First-principles data

- galena (lead sulphide), (001) facet, 14.8 Å thick film: WC calculated lowest direct band-gap energy E_dir 0.762 eV; vs measured: bulk PbS (rocksalt, Fm-3m): smallest direct gap 0.41 eV (300 K)
- (100)-oriented lithium orthothiophosphate surface (space group I-42m, No. 121), 11.1 Å thick film: PBEsol0 calculated lowest direct band-gap energy E_dir 4.087 eV
- (110)-oriented chalcopyrite copper indium selenide surface (space group I-42d, No. 122), 8.1 Å thick film: HSEsol calculated lowest direct band-gap energy E_dir 1.545 eV; vs measured: bulk CuInSe2 (I-42d): band gap 1.04 eV (298 K)
- (11-20)-oriented C2InV surface (space group R3m, No. 160), 8.5 Å thick film: PBEsol calculated lowest direct band-gap energy E_dir 0.340 eV
- (010)-oriented As2Ga3P surface (space group Imm2, No. 44), 5.9 Å thick film: HSE06@PBE calculated lowest direct band-gap energy E_dir 1.471 eV
- α-quartz SiO2 (space group P3221), (0001) surface, 7.3 Å film: PBEsol calculated lowest direct band-gap energy E_dir 3.608 eV; vs measured: bulk SiO2 (P42/mnm): optical gap 8.75 eV (single crystal, 290 K, optical absorption threshold)
- boron monoarsenide (space group P-6m2, No. 187), two-dimensional (2D) nanosheet, 2-layer: r2SCAN calculated lowest direct band-gap energy E_dir 0.832 eV; vs measured: bulk BAs (zinc blende, F-43m): smallest direct gap 4.12 eV (300 K, spectroscopic ellipsometry)
- disodium telluride, thin film exposing the (110) face, around 8 angstroms thick, outermost sodium swapped out for potassium: HSE06@PBE calculated lowest direct band-gap energy E_dir 2.455 eV
- gamma-InSe (space group R3m): HSE06@PBE calculated lowest direct band-gap energy E_dir 0.861 eV; vs measured: smallest direct gap 1.35 eV (rhombohedral)
- beryllium dichloride (space group P-3m1, No. 164): HSE06@PBE calculated lowest direct band-gap energy E_dir 7.677 eV
- MgPbO2 (space group P4/nmm): PBE+D3(BJ) calculated lowest direct band-gap energy E_dir 1.834 eV
- rutile germanium oxide: HSE06@PBE calculated lowest direct band-gap energy E_dir 3.541 eV; vs measured: band gap 4.6 eV (rutile, single crystal, spectroscopic ellipsometry)